r2SCAN+U predicts that orthorhombic CoPO4 (cobalt(III) phosphate) in No. 63 has an electron mass (along a) of 4.8 m_e, an electron mass (along c) of 24 m_e and an electron mass (along b) of 29 m_e. r2SCAN+rVV10 predicts that monoclinic UCu2K2Te4 in No. 12 has a sizes of spin moments (with spin-orbit coupling, U) of 2.07 μB. DFT (r2SCAN) predicts that CsGa2P5O16 in Pc has an elastic constant (C11) of 108 GPa, an elastic constant (C12) of 35.0 GPa, an elastic constant (C13) of 34.9 GPa, an elastic constant (C22) of 129 GPa, an elastic constant (C23) of 33.7 GPa and an elastic constant (C33) of 120 GPa. DFT (r2SCAN) predicts that tetragonal Cu2ScSr in No. 123 has a formation energy of -0.1 eV/atom. As measured, NaTiSe4 (P21/c) has a volume of 23.86 Å³/atom (diffraction). DFT (r2SCAN) predicts that NaTiSe4 in P21/c has a volume of 25 Å³/atom. DFT (r2SCAN) gives hexagonal La2O2Te (lanthanum oxytelluride) in No. 194 an electron mass (in the ab plane) of 0.77 m_e and an electron mass (along c) of 0.78 m_e. DFT (r2SCAN) gives monoclinic HfSc3Ag3S8 in No. 12 a mean Bader basin volume (Ag) of 20.3 Å³, a mean Bader basin volume (Sc) of 10.1 Å³, a mean Bader basin volume (Hf) of 12.1 Å³ and a mean Bader basin volume (S) of 26.7 Å³. DFT (r2SCAN) gives La5AuAl19 in I4mm a nearest neighbours (Au–Al) of 2.50 Å, a nearest neighbours (Al–Al) of 2.55 Å and a nearest neighbours (La–Al) of 3.27 Å.